Simulation summary

SrAs2O6 in P-31m
functional: GGA-PBEsol
computed smallest valence-to-conduction band gap at the same k-point: 3.676 eV

Fe2CoMn (110) surface in P4/mmm, thickness t = 3.9 Å
functional: GGA-PBEsol
electronic density of states at the Fermi level N(E_F): 1.501 states/eV per atom
spin polarization around the Fermi energy: -20.39 %
largest local magnetic moment (spin contribution): 2.826 μ_B

PdNiGe2 in Pmn2_1
functional: r²SCAN
density of electronic states g(E) within roughly 0.2 eV on either side of the Fermi level: 0.310 states/eV per atom

Ti2ZrSSe5 in P3m1
functional: PBE+D3(BJ)
a: 3.557 Å
c-axis lattice parameter: 17.55 Å

bismuth(III) telluride in R-3m, ultrathin sheet, 1-layer
functional: HSE06@PBE
E_vac − E_CBM: 4.1 eV
lab value: Bi2Te3 (R-3m): electron affinity = 5.2 eV

Cu2Al3 (010) surface in C2/m, thickness t = 13.1 Å
functional: r²SCAN
density of electronic states g(E) within roughly 0.2 eV on either side of the Fermi level: 0.314 states/eV per atom

zinc(II) selenide (110) surface, thickness t = 12.2 Å
functional: GGA-PBE
IP: 5.7 eV
lab value: ionisation energy = 6.82 eV ((110) face)

TlCl in Cmcm, Te substituting for Cl, 1 in 12
functional: GGA-PBEsol
ΔE_sub: 2.7 eV

platinum diselenide, ultrathin sheet
functional: GGA-PBE
E_vac − E_CBM: 4.3 eV

PtPd2 in P-3m1, Ga_Pt center, 1/9 substitution
functional: GGA-PBEsol
ΔE_sub: -1.7 eV

molybdenum tetraboride (110) surface in Immm, thickness t = 10.2 Å
functional: LDA
work function φ: 5.3 eV

potassium tetrafluorogallate in I-4m2
functional: GGA-PBEsol
a: 7.442 Å
c-axis lattice parameter: 3.451 Å
ρ_calc: 3.212 g/cm3

MoSeTe in P-3m1, ultrathin sheet, 1-layer
functional: LDA
remark: doubtful
IP: 5.0 eV

2H-WSSe in P63mc
functional: PBE+D3(BJ)
computed band gap: 0.8 eV
lab value: WSSe (P3m1): optical gap = 1.9 eV (film, 1 layer, 0 K, photoluminescence)

gallium(II) chloride (001) surface in Pnna, thickness t = 4.7 Å
functional: HSE06@PBE
computed band gap: 5.2 eV

Ba2CaPbO in P4/mmm
functional: LDA
computed band gap: 0.0 eV

GaAl3P3As in R3m
functional: GGA-PBEsol
computed band gap: 1.2 eV

InAlN2 (100) surface in Pmn2_1, thickness t = 4.9 Å
functional: GGA-PBEsol
E_vac − E_CBM: 4.5 eV

Si2CGe (11-20) surface in P3m1, thickness t = 3.4 Å
functional: r²SCAN
IP: 5.1 eV

FeCu4Al5 (101) surface in P4/mmm, thickness t = 11.5 Å
functional: GGA-PBEsol
remark: doubtful
work function φ: 4.5 eV

YSc4N5 (110) surface in I4/m, thickness t = 20.4 Å
functional: PET-MAD-S 1.6 (machine-learned potential)
surface energy per unit area: 2.0 J/m²

2H graphite (carbon), ultrathin sheet, 3-layer slab
functional: LDA
cleaving energy: 0.2 J/m²

epsilon-Au3In, Sn_In center, 12.5% Sn doping
functional: GGA-PBEsol
density of electronic states g(E) within roughly 0.4 eV on either side of the Fermi level: 0.292 states/eV per atom

Ge7Si5 in Cm
functional: GGA-PBE
computed largest spacing between adjacent energy levels near the Fermi level: 0.385 eV
computed energy separation between the highest filled and lowest empty states: 0.385 eV

Sc4AlN5 in C2/m, neutral v_Sc center (site 1 of 2), 30-atom cell, chemical potentials of the pure elements
functional: LDA
remark: doubtful: it includes the strain energy of another functional's geometry
energy of formation: 9.9 eV

wurtzite magnesia (11-20) surface in P6_3mc, thickness t = 9.9 Å
functional: r²SCAN
surface energy per unit area: 1.6 J/m²
lab value: MgO (Fm-3m): mean surface energy = 1.2 J/m² (approximate)

TaMoN2 (10-10) surface in P-3m1, thickness t = 4.9 Å
functional: GGA-PBE
computed band gap: 0.0 eV

Ta2Mo2SSe7 in P3m1, neutral v_Mo center (site 1 of 2), 36-atom cell, chemical potentials of the pure elements
functional: PBE+D3(BJ)
energy of formation: 5.5 eV

L12 Ni3Fe in Pm-3m
functional: EAM (force field)
polycrystalline longitudinal sound velocity: 5.393 km/s
S-wave velocity of the polycrystalline material: 2.838 km/s
Debye temperature Θ_D from the average sound velocity: 423.6 K
lab value: Ni3Fe (phase not stated): Debye temperature = 400 K (calorimetric, approximate value, specific heat)

yttrium tantalate in C2/m
functional: GGA-PBEsol
ΔE_f: -3.3 eV per atom
lab value: YTaO4 (M' monoclinic, P2/c): formation enthalpy = -2067 kJ/mol (powder, 298 K, oxide melt solution calorimetry with literature oxide enthalpies)

hafnium titanate (100) surface in I-4m2, thickness t = 7.8 Å
functional: PBE+U
remark: doubtful: it includes the strain energy of another functional's geometry
surface energy per unit area: 0.8 J/m²

Ta2NbCN2 (010) surface in Amm2, thickness t = 9.1 Å
functional: BLYP
remark: doubtful: it includes the strain energy of another functional's geometry
surface energy per unit area: 2.8 J/m²